DFT results

Task: estimate the r2SCAN+rVV10 result for rocksalt SrS.
Answer: highest phonon at Γ with LO-TO splitting 293 cm⁻¹ and LO phonon at Γ 293 cm⁻¹
In the lab, SrS (Fm-3m) shows a zone-centre LO phonon of 282 cm⁻¹.

Task: estimate the DFT-LDA result for chalcopyrite CdSiP2 (remark: the highest polar mode's).
Answer: TO phonon at Γ 482 cm⁻¹

Q: What does r2SCAN+D3 give for Ca2CuO3 (No. 71)?
A: The longitudinal speed of sound is 7.25 km/s, the transverse speed of sound is 4.13 km/s and the Debye temperature is 583 K.
As measured, Ca2CuO3 (Immm) has a Debye temperature of 513 K (polycrystal, calorimetric, heat capacity fit).

Q: What does PBE+D3 give for CsCeCdSe3 (No. 63)?
A: The calculated band gap is 0.2 eV.
Experimentally, CsCeCdSe3 (Cmcm) has a band gap of 2.4 eV (orthorhombic).

Q: What does revPBE give for Ni3P (No. 82)?
A: The elastic constant C33 is 258 GPa, the elastic constant C44 is 58.8 GPa and the elastic constant C66 is 70.5 GPa.

Q: What does DFT (PBE) give for CoBr2 (No. 164) (remark: of the electrons alone, at long wavelengths)?
A: The refractive index is 2.44 and the birefringence is 0.982.

Task: estimate the r2SCAN+rVV10 result for Nd3Ni13B2 (No. 191) (remark: 4f moments left out).
Answer: spin moment of Ni 0.48 μB

Task: estimate the r2SCAN meta-GGA result for La4Cu6MnS10 (No. 2).
Answer: formation energy -1.4 eV per atom

Q: What does PBE0 give for YAu2 (I4/mmm)?
A: The formation energy is -0.9 eV per atom.
Experimentally, it has a formation enthalpy of -253.8 kJ/mol (high-temperature direct synthesis calorimetry).

Q: What does r2SCAN meta-GGA give for B1 CeS?
A: The bulk modulus is 76 GPa.
In experiments on CeS (Fm-3m), the bulk modulus is 82 GPa (static compression).

Q: What does PBE0 give for rhombohedral B4C?
A: The electronic permittivity is 7.17.

Task: estimate the r2SCAN0 result for Cs2CuCl4 (No. 62).
Answer: isotropic shear modulus 4.56 GPa, isotropic Young's modulus 12.3 GPa, isotropic Poisson's ratio 0.351, elastic constant C11 23.9 GPa, elastic constant C12 7.2 GPa and elastic constant C13 10.6 GPa

Q: What does PBE, Reuss's bound, as under hydrostatic pressure give for 2H-MoSe2 (P63/mmc)?
A: The bulk modulus is 2 GPa.
Experimentally, it has a bulk modulus of 45.7 GPa (2H, high-pressure X-ray diffraction).

Q: What does BLYP give for ilmenite NiTiO3 (R-3)?
A: The volume is 11 Å³ per atom.
When it is measured, the volume is 10.11 Å³/atom (diffraction).

Task: estimate the PBE+D3 result for Heusler Ni2ZrSn.
Answer: longitudinal speed of sound 5.08 km/s, transverse speed of sound 2.44 km/s and Debye temperature 325 K
Experimentally, Ni2ZrSn (Fm-3m) has a Debye temperature of 318 K (calorimetric, low-temperature specific heat).

Q: What does vdW-DF-cx give for monoclinic B2S3 (No. 14)?
A: The lattice constant a is 3.895 Å, the lattice constant b is 10.740 Å, the lattice constant c is 18.721 Å and the cell angle β is 98.55 degrees.

Task: estimate the r2SCAN meta-GGA result for CrOCl (No. 59).
Answer: elastic constant C33 15.8 GPa, elastic constant C44 5.9 GPa and elastic constant C66 59.4 GPa

Q: What does r2SCAN+D3 give for geikielite (MgTiO3) (R-3)?
A: The highest phonon at Γ with LO-TO splitting is 823 cm⁻¹.

Task: estimate the r2SCAN+D4 result for alpha-Al2O3 (R-3c).
Answer: volume 8 Å³ per atom
Experimentally, Al2O3 (R-3c) has a volume of 8.50 Å³/atom (diffraction).

Task: estimate the rVV10 result for SmBiW2O9 (No. 62).
Answer: formation energy -2.5 eV per atom

Q: What does HSEsol give for CdI2-type SnSe2?
A: The volume is 26 Å³ per atom.
In the lab, it shows a volume of 25.64 Å³/atom (diffraction).

Task: estimate the HSE06 hybrid DFT result for SrBi2O6 (P-31m).
Answer: volume 16 Å³ per atom
In experiments on it, the volume is 15.77 Å³/atom (diffraction).

Q: What does vdW-DF2 give for RbPSe6 (No. 29)?
A: The calculated band gap is 1.5 eV.

Task: estimate the AM05 result for GdAl2 (Fd-3m).
Answer: isotropic shear modulus 66.4 GPa, isotropic Young's modulus 156 GPa, isotropic Poisson's ratio 0.178, elastic constant C11 175 GPa, elastic constant C12 34.0 GPa and elastic constant C13 34.0 GPa
As measured, GdAl2 (Fd-3m) has a C11 of 169.3 GPa (4 K, measured elastic constants) and a C12 of 34.92 GPa (4 K, measured elastic constants).